| Formula | Symmetry | System | Functional | Remark | Result | measured |
|---|---|---|---|---|---|---|
| AgNiMg2 | #225 | - | PBEsol | - | density of electronic states g(E) within roughly 0.2 eV on either side of the Fermi level 0.431 states/eV per atom; average vF 7.886 10⁵ m/s; G_VRH 31.52 GPa; isotropic Young's modulus in the Voigt–Reuss–Hill (VRH) scheme 83.97 GPa; elastic stiffness coefficient c11 98.82 GPa; elastic stiffness coefficient c12 75.67 GPa | - |
| SnCoMn2 | #216 | under 20 GPa | r²SCAN | - | net magnetization 2.10 μB/atom | SnCoMn2 (F-43m) at ambient pressure: saturation moment per atom = 0.745 μB (polycrystal, 5 K, SQUID) |
| Al5Ag6Ta | #65 | - | MACE-MPA-0 (machine-learned potential) | - | average volume per atom 17.1 Å^3/atom | - |
| SbS | P63/mmc | - | r2SCAN+SOC | - | density of electronic states g(E) within roughly 0.2 eV on either side of the Fermi level 0.436 states/eV per atom | - |
| Ni2CoV2Si4 | #156 | - | r²SCAN | - | net magnetization 0.17 μB/atom | - |
| KTlO | C2/m | -2.4% uniaxial strain along [010] | PET-OMat-S (machine-learned potential) | - | ΔE vs. the undeformed cell 1.854 meV/atom; σ (uniaxial, tension positive) -1.030 GPa | - |
| Mn2Fe3Pt2Ni | Pmm2 | at 3 GPa | SevenNet-0 (machine-learned potential) | not the ground state; doubtful: it relaxed to a cell whose proportions differ from the given one's by over 8% | average volume per atom 12.3 Å^3/atom | - |
| Sc2Te2Se | #71 | - | LDA | - | density of electronic states g(E) within roughly 0.2 eV on either side of the Fermi level 0.069 states/eV per atom | - |
| Fe3Pd2Co3 | #156 | - | HSE06 | - | net magnetization 1.95 μB/atom | - |
| Ru5Pt2Si2Ge2 | P3m1 | at 5 GPa | MS0 | - | density of electronic states g(E) within roughly 0.4 eV on either side of the Fermi level 0.643 states/eV per atom | - |
| anticotunnite lithia | - | - | HSE06+BSE | - | ground-state direct-exciton binding energy 0.943 eV; photon energy of the first optically allowed exciton resonance 6.600 eV; RI at 589 nm (incl. excitons) 1.803 | Li2O (cubic, Fm-3m): refractive index = 1.644 (at 589 nm, 298 K) |
| Ti2FeIr2PdZnGa | I212121 | -1.2% uniaxial strain along [100] | PBEsol+DMFT | - | max. long-lived d moment (PM state) 0.440 μ_B; largest instantaneous d-shell magnetic moment 1.759 μ_B; m*/m_band 1.452 | - |